DFT results

r2SCAN meta-GGA predicts that RbLaPt4 in #166 has a ρ of 13.54 g/cc, an energy above the convex hull of competing phases of 21 meV/atom, a cohesive energy of 5.30 eV atom⁻¹ and a DOS at the Fermi level of 0.51 per eV per atom.

r²SCAN+U gives 12R-BaFeO3 in #166 a formation enthalpy of -2.20 eV atom⁻¹.

HSE (33% exact exchange) defect energies in mass action gives GaSb–GaAs alloy (45% GaAs) doped with Zn to 10^17.8 cm⁻³, grown at 450 °C, anion share 0.5 and a hydrogen partial pressure of 10^−1 bar, with a post-growth anneal at 450 °C a log10 hole carrier concentration (cm-3) of 17.75 and a dopant chemical potential relative to saturation of -0.638 eV.

r2SCAN meta-GGA predicts that BaRhGa in P4/nmm has a calculated VBM–CBM gap of 0.00 eV.

HSE06 hybrid DFT predicts that Sc4O5S in P-3m1 has a calculated Eg (direct) of 3.99 eV.

r²SCAN with spin-orbit coupling predicts that Ca3AsBr3 in Pm-3m has a spin-orbit split-off energy ΔSO (r2SCAN) of 0.227 eV, a r2SCAN spin splitting at the valence band maximum of 0.000 meV, a r2SCAN Rashba coefficient αR at the valence band maximum of 0.00 eV Å, a CBM split-off energy calculated with r²SCAN of 0.000 eV and a r2SCAN spin splitting at the conduction band minimum of 0.000 meV.

r²SCAN predicts that MoTe2 doped to 10^19.3 cm⁻³ with niobium and grown at 800 °C with the anion chemical potential a fraction 0.3 of the way from the anion-poor to the anion-rich limit (remark: in holes, at the solubility limit) has a log10 of the doping limit in cm⁻³ of 21.07.

G0W0 with the Wannier-Mott model (from r²SCAN) predicts that MgSnI4 in #164 (remark: with the binding by the Wannier-Mott model) has a calculated optical band gap (G0W0-BSE) of 2.95 eV.

r2SCAN meta-GGA gives BaAgSb in #194 a volume per atom of 31.8 Å³ per atom. Experimentally, it has a volume of 30.99 Å³/atom (diffraction).

r2SCAN meta-GGA predicts that VIrSb in #216 has a magnetization M of 0.00 μB per atom.

PBE predicts that Pt/Rh/Pd(111) under −2% strain at 150 °C has a d-band centroid of -2.55 eV, a minimum exchange energy with the second layer of 0.20 eV, a ν(M–CO) of atop CO of 497 cm-1, a desorption temperature of 434 K and a θ(CO) of 0.30 ML.

DFT (PBE) predicts that YOs3B2(11-20) surface in #191 has a work function Φ of 4.46 eV.

r2SCAN meta-GGA gives TmCuS2 in #10 a volume per atom of 19.7 Å³ per atom. In experiments on TmCuS2 (Pnma), the volume is 20.40 Å³/atom (diffraction).

derived from HSE06, and from the study of self-trapping (r²SCAN+rVV10, with the carrier's self-interaction removed) predicts that SbAsO4 in #11 has a calculated bandgap minus the depth of the self-trapped hole (STH) level of 3.44 eV.

r²SCAN+rVV10 predicts that Ba2RhIrSb2 in #115 (remark: the magnetic order is undecided) has a maximum local magnetic moment of 0.41 μB, a μ0M of 0.05 T, a magnitude of the spin polarisation P at the Fermi energy of 26 % and an energy of the lowest non-ferromagnetic order relative to the ferromagnetic state of 0.9 meV per magnetic atom.

RPBE predicts that TmRuSi(001) surface in #129 has a ΔE_ads of undissociated N2 at the RPBE level of -0.34 eV.